First-principles data

| Formula | Symmetry | System | experimental value | Method | Remark | Result |
|---|---|---|---|---|---|---|
| N2 Te1 Zr2 | Immm | - | - | HSE | - | theoretical min. direct gap 1.28 eV; theoretical band gap including spin-orbit coupling 1.08 eV |
| tetragonal dimanganese boride | I4/mcm | - | volume = 9.29 Å³/atom (diffraction) | r²SCAN | - | cell volume per atom 9 Å³ per atom |
| lithium tellurate (Li₂TeO₄) | Pbcn | - | Li2TeO4 (P4122): volume = 10.82 Å³/atom (diffraction) | r2SCAN+rVV10 | - | cell volume per atom 10 Å³ per atom |
| Ga2 O6 Rh1 Sc1 | P2₁/m | carriers: electrons | - | HSE | or more | HSE06 conduction-band effective mass in the heavy-mass direction 50 m₀ |
| N6 Re10 Ti1 V1 | R3m | - | - | r²SCAN | - | crystallographic density Dx 16.79 g cm⁻³; E_compound − E_competing phases 44 meV/atom; cohesive energy 6.71 eV/atom; electronic DOS g(EF) 0.34 per eV per atom |
| boric oxide (B₂O₃) | P6̄ | - | - | HSE | - | theoretical min. direct gap 7.53 eV |
| Be8 S5 Se3 | P4̄ | - | - | HSE | - | total magnetic moment per atom 0.0 μ_B/atom |
| Al1 As4 In3 | P4̄3m | - | - | r2SCAN+rVV10 | - | cell volume per atom 27 Å³ per atom |
| Al2 Li1 Mg2 O48 Rb1 Si16 V4 | P1̄ | - | - | r²SCAN | - | shear modulus G 23 GPa; tensile modulus 58 GPa |
| HfSiTe | P4/nmm | interstitial H | - | r²SCAN | - | binding energy of an extra hydrogen atom to the host lattice -0.52 eV; excess volume of the cell with one added H atom over the pristine cell 5.1 Å3; total magnetic moment of the cell with one extra H atom relative to the pristine cell 0.00 μB |
| LiCa2I2Cl2F | P-1 | - | - | r2SCAN+rVV10 | - | crystallographic density Dx 2.85 g cm⁻³; cohesive energy 4.02 eV/atom |
| gallium monoxide (GaO) | Aea2 | - | - | r²SCAN | - | bulk modulus 101 GPa |
| Ba1 Ge2 Se5 | Fd3̄m | - | - | r2SCAN+rVV10 | - | crystallographic density Dx 4.70 g cm⁻³; E_compound − E_competing phases 18 meV/atom; cohesive energy 3.84 eV/atom |
| Hf5Ta2C6O2 | R-3m | - | - | r²SCAN | - | shear modulus G 121 GPa; tensile modulus 283 GPa |
| Au2MoO4 | P4/nbm | - | - | HSE | - | theoretical electronic band gap 1.8 eV |
| Be4 Mg1 O5 | I4̄ | - | - | a hybrid's calculation of manganese's light (HSE06 ΔSCF on r2SCAN+U's structure, scaled to measurement) | - | Eem(Mn²⁺) 2.27 eV |
| rock-salt scandium monocarbide | Fm3̄m | - | density = 3.59 g/cm³ | r²SCAN | - | crystallographic density Dx 3.69 g cm⁻³; E_compound − E_competing phases 345 meV/atom; cohesive energy 6.07 eV/atom; electronic DOS g(EF) 0.68 per eV per atom |
| Cd2 Ge1 P4 Sn1 | I4̄ | - | - | r²SCAN | - | theoretical electronic band gap 1.0 eV |
| Ba2 Hf1 O6 Ti1(211) surface | Fm3̄m | - | - | r²SCAN | - | surface energy per unit area 1.3 J m⁻² |
| Ba1 Pd1 Se2(130) surface | Cmcm | - | - | r²SCAN | - | surface energy per unit area 0.5 J m⁻² |
| Hf1 N5 Sc5(201) surface | C2/m | - | - | r2SCAN+rVV10 | - | surface energy per unit area 2.0 J m⁻² |
| Os3IrSi4 | R3 | - | - | r²SCAN | - | shear modulus G 35 GPa; tensile modulus 99 GPa |
| B36 V17 Zr1 | P6/mmm | - | - | r²SCAN | - | ΔHf -0.8 eV/atom |
| C2 Cu1 S2 Ta3 | R3̄m | - | - | r²SCAN | - | cell volume per atom 13 Å³ per atom |
| Bi1 La3 O3 | Pnnm | - | - | r²SCAN | - | crystallographic density Dx 7.11 g cm⁻³; E_compound − E_competing phases -11 meV/atom; cohesive energy 6.25 eV/atom |
| Cs8 F1 H7 S4 Se3 | Pm | - | - | r2SCAN+rVV10 | - | crystallographic density Dx 3.89 g cm⁻³; E_compound − E_competing phases 32 meV/atom; cohesive energy 2.99 eV/atom |
| CsC₆O₃NH₄ | P2₁/c | - | - | HSE | - | theoretical min. direct gap 3.83 eV; theoretical band gap including spin-orbit coupling 3.83 eV |
| monoclinic Gd₂MoO₆ | - | - | - | r2SCAN, with HSE06's ε∞ | - | maximum zone-center phonon frequency with LO-TO splitting 882 cm⁻¹ |
| P2 Pt1 Rb2 | Cmcm | - | - | r2SCAN+rVV10 | - | total magnetic moment per atom 0.0 μ_B/atom |
| gallium antimonate (GaSbO₄) | P2₁2₁2 | - | - | r²SCAN | - | ΔHf -1.8 eV/atom |
| Hf1 Mn1 O3 | Pba2 | - | - | r2SCAN+U | - | theoretical min. direct gap 2.99 eV; theoretical band gap including spin-orbit coupling 2.94 eV |
| NiIrGe2 | P21/m | - | - | r²SCAN | - | cell volume per atom 15 Å³ per atom |